{"compound": "Fe2Co", "space_group": "Fd-3m", "method": "PBEsol+SOC", "net magnetic moment [μB per atom]": 1.77}
{"compound": "Co1 Ga2 Se4", "space_group": "No. 121", "system": "+0.75% biaxial strain in the (001) plane", "method": "TASK", "net magnetic moment [μB per atom]": 0.00}
{"compound": "ScRhNi2", "space_group": "P4/mmm", "system": "on the lattice of ScRhPt2", "method": "MS-B86bl", "net magnetic moment [μB per atom]": 0.31}
{"compound": "magnetite (iron(II,III) oxide)", "system": "at 15 GPa", "method": "PBEsol", "remark": "doubtful: the run may have ended in a false, metastable or unconverged electronic or spin state", "net magnetic moment [μB per atom]": 0.86, "lab value": "Fe3O4 (Fd-3m) at ambient pressure: saturation moment per atom 0.586 μB (approximate)"}
{"compound": "Hf2 Mn6 Ta3 Zr1", "space_group": "No. 65", "method": "PBEsol+SOC", "net magnetic moment [μB per atom]": 0.11}
{"compound": "Co1 Cu1 Ni1 Ta1", "space_group": "No. 47", "system": "on the lattice of TaRuNiCu", "method": "PBEsol", "net magnetic moment [μB per atom]": 0.00}
{"compound": "Fe3 N2", "space_group": "No. 139", "system": "+1.5% uniaxial strain along [100], other dimensions held", "method": "rev-vdW-DF2", "remark": "not the ground state", "net magnetic moment [μB per atom]": 0.00}
{"compound": "Fe5 S4", "space_group": "No. 87", "method": "r2SCAN", "net magnetic moment [μB per atom]": 1.80}
{"compound": "Mg5 Ti3", "space_group": "No. 47", "method": "AM05", "net magnetic moment [μB per atom]": 0.19}
{"compound": "Ba1 Mn1 O6 W1", "space_group": "No. 149", "method": "PBEsol+U", "net magnetic moment [μB per atom]": 0.33}
{"compound": "Cu2MnZrSe4", "space_group": "Fmm2", "method": "PBEsol+U", "net magnetic moment [μB per atom]": 0.00}
{"compound": "Ag1 Gd1 O1", "space_group": "No. 129", "method": "HISS", "net magnetic moment [μB per atom]": 2.34}
{"compound": "Fe1 In1 Rh2", "space_group": "No. 166", "method": "HSE06", "remark": "not the ground state", "net magnetic moment [μB per atom]": 0.00}
{"compound": "Cl3 F1 Rb2 V1", "space_group": "No. 71", "system": "+2.4% uniaxial strain along [001]", "method": "mBEEF", "remark": "not the ground state", "net magnetic moment [μB per atom]": 0.43}
{"compound": "chromium disulfide", "space_group": "No. 205", "method": "r2SCAN", "net magnetic moment [μB per atom]": 0.68}
{"compound": "Heusler Co₂FeSn", "space_group": "No. 225", "method": "WC", "net magnetic moment [μB per atom]": 1.37, "lab value": "Co2FeSn (Fm-3m): saturation moment per atom 1.295 μB (film, 5 K, magnetometry)"}
{"compound": "Cr1 Ru1 Ta1 Zr1", "space_group": "No. 99", "system": "on the lattice of TaNbCrRu", "method": "BEEF-vdW", "net magnetic moment [μB per atom]": 0.13}
{"compound": "Ni4Au", "space_group": "C2/m", "method": "PBEsol+SOC", "net magnetic moment [μB per atom]": 0.48}
{"compound": "Ag1 Ba1 Cu1 S4 V1", "space_group": "No. 5", "method": "WC", "net magnetic moment [μB per atom]": 0.13}
{"compound": "Ga1 Mn1", "space_group": "No. 221", "method": "PBEsol", "net magnetic moment [μB per atom]": 0.90}
{"compound": "DyAg3Ga2", "space_group": "P6/mmm", "system": "on the lattice of DyCu3Ga2", "method": "HSE06", "net magnetic moment [μB per atom]": 0.77}
{"compound": "Ir2 O8 Ru1 V1", "space_group": "No. 71", "method": "PBEsol", "net magnetic moment [μB per atom]": 0.04}
{"compound": "Fe3Ge", "space_group": "Pm-3m", "system": "-3% uniaxial strain along [111], other dimensions held", "method": "r2SCAN+SOC", "net magnetic moment [μB per atom]": 1.92, "lab value": "unstrained Fe3Ge (cubic L1_2 (ε1), Pm-3m): saturation moment per atom 1.65 μB (0 K)"}
{"compound": "Hf1 O6 V1 W1", "space_group": "No. 149", "method": "PBEsol+SOC", "remark": "not the ground state", "net magnetic moment [μB per atom]": 0.32}